Calculated properties

When PdRhCo$_{4}$Pt$_{2}$ (P2/m, no. 10) is calculated with DFT (r2SCAN), the calculated band gap is 0.00 eV.
When In$_{2}$AlP$_{2}$Sb (Imm2, no. 44) (+1.5% biaxial strain parallel to (100), zero out-of-plane strain) is calculated with HSE06@PBE, the calculated band gap is 0.71 eV.
When Cs$_{4}$PbSnSe$_{6}$ (Cm, no. 8) is calculated with SCAN, the calculated band gap is 1.29 eV.
When ordered LuIn$_{0.5}$Ga$_{0.5}$O$_{3}$ (P$\bar{6}$m2, no. 187) is calculated with mBJ, the calculated band gap is 4.08 eV.
When barium antimonate (P$\bar{3}$1m, no. 162) is calculated with revPBE, the calculated band gap is 2.97 eV.
We ran DFT (PBEsol) on Ti$_{3}$MoAl$_{8}$ (Amm2, no. 38) ([100] axis strained uniaxially by +1.5%) and found that its calculated band gap is 0.00 eV.
When ordered Mg$_{0.5}$Cd$_{0.25}$Zn$_{0.25}$S (I$\bar{4}$2m, no. 121) is calculated with mBJ, the calculated band gap is 3.75 eV.
We ran PBE+D3 on Au3Ag3Sn2 (P-6m2) and found that its calculated band gap is 0.00 eV.
When ilmenite-type MnNiO$_{3}$ (biaxial ε$_{∥}$ = +1.6%, (0001) plane) is calculated with PBEsol+U, the calculated band gap is 1.68 eV. As measured, MnNiO3 (rhombohedral, R-3) has a band gap of 2.2 eV (nanostructure, UV-visible absorption).
We ran GW (G0W0@PBE) on rubidium chloride (Fm$\bar{3}$m, no. 225) (in the KCl lattice) and found that its calculated band gap is 8.23 eV. Measurements on unstrained RbCl (NaCl type, Fm-3m) find a band gap of 8.2 eV.
When ordered Hf$_{0.5}$Zr$_{0.5}$S$_{0.5}$Se$_{1.5}$ (P3m1, no. 156) (biaxial ε$_{∥}$ = -1.5%, (0001) plane) is calculated with DFT (r2SCAN), the calculated band gap is 0.29 eV.
We ran DFT-LDA on Zn$_{3}$S$_{2}$Se (P3m1, no. 156) (biaxial ε$_{∥}$ = -2.4%, (11$\bar{2}$0) plane) and found that its calculated band gap is 1.23 eV.
When PbMgI4 (R-3m) is calculated with DFT (r2SCAN), the calculated band gap is 1.80 eV.
We ran HSE03 on ordered Sn$_{0.5}$Si$_{0.5}$O$_{2}$ (P2, no. 3) (biaxial ε$_{∥}$ = -1%, (001) plane) and found that its calculated band gap is 4.21 eV.
When SbO2 (I41/amd) is calculated with DFT (PBEsol), the calculated band gap is 0.00 eV. Experiment gives SbO2 (Pna21) a band gap of 3.26 eV (powder, UV-vis absorption at room temperature).
We ran HSE06@PBE on MgSbF$_{5}$ (P2$_{1}$/c, no. 14) (biaxial ε$_{∥}$ = +0.8%, (010) plane) and found that its calculated band gap is 5.59 eV.
We ran HSE06@PBE on MoSTe (P6$_{3}$mc, no. 186) and found that its calculated band gap is 0.91 eV.
When ordered CdSe$_{0.75}$Te$_{0.25}$ (P3m1, no. 156) (biaxial ε$_{∥}$ = -2.4%, (0001) plane) is calculated with DFT (PBE), the calculated band gap is 0.00 eV.
We ran hybrid DFT (HSE06) on Tl$_{4}$Au$_{6}$S$_{5}$ (P31m, no. 157) and found that its calculated band gap is 1.33 eV.
When rutile-type silica is calculated with SCAN, the calculated band gap is 6.35 eV. Experiment gives it an optical gap of 8.75 eV (single crystal, 290 K, optical absorption threshold).
We ran DFT (r2SCAN) on Ti$_{3}$Mo$_{3}$SiGe$_{2}$ (P$\bar{6}$2m, no. 189) (in the Ti$_{3}$Co$_{3}$SiGe$_{2}$ lattice) and found that its calculated band gap is 0.00 eV.
When Sc$_{3}$InAl$_{2}$N$_{6}$ (C2, no. 5) is calculated with rSCAN, the calculated band gap is 1.72 eV.
When InGa4As5 (Imm2) is calculated with DFT (PBE), the calculated band gap is 0.00 eV. In experiments on Ga0.8In0.2As (alloy, F-43m), the band gap is 1.13 eV (film, 300 K, direct; epitaxial single crystal on (100) GaAs, n = 1e17-1e18 cm-3, electroreflectance).
When In$_{4}$PO$_{4}$I (C2/m, no. 12) is calculated with DFT-LDA, the calculated band gap is 0.00 eV.
We ran DFT (PBE) on ordered W$_{0.5}$Mo$_{0.5}$Te$_{2}$ (P$\bar{6}$m2, no. 187) and found that its calculated band gap is 0.63 eV.
We ran revPBE on zinc pyroarsenate (C2/m, no. 12) (biaxial ε$_{∥}$ = +2%, (010) plane) and found that its calculated band gap is 2.21 eV.
When Na$_{6}$SbBi (P$\bar{6}$m2, no. 187) is calculated with hybrid DFT (HSE06), the calculated band gap is 0.48 eV.
We ran HSEsol on Ba2SrSn3O9 (P2/m) (on the lattice of Ba2SrTi3O9) and found that its calculated band gap is 4.23 eV.
We ran PBE0@PBE on NaLiTaNbO6 (R3) and found that its calculated band gap is 5.81 eV.
When HfSeTe (P$\bar{3}$m1, no. 164) is calculated with DFT (PBE), the calculated band gap is 0.00 eV.
We ran DFT (PBE) on NaCuAs (P6$_{3}$/mmc, no. 194) (in the NaAgAs lattice) and found that its calculated band gap is 0.00 eV.
When ZrWC$_{2}$ (P$\bar{6}$m2, no. 187) (+2.4% biaxial strain parallel to (0001), zero out-of-plane strain) is calculated with DFT (PBE), the calculated band gap is 0.00 eV.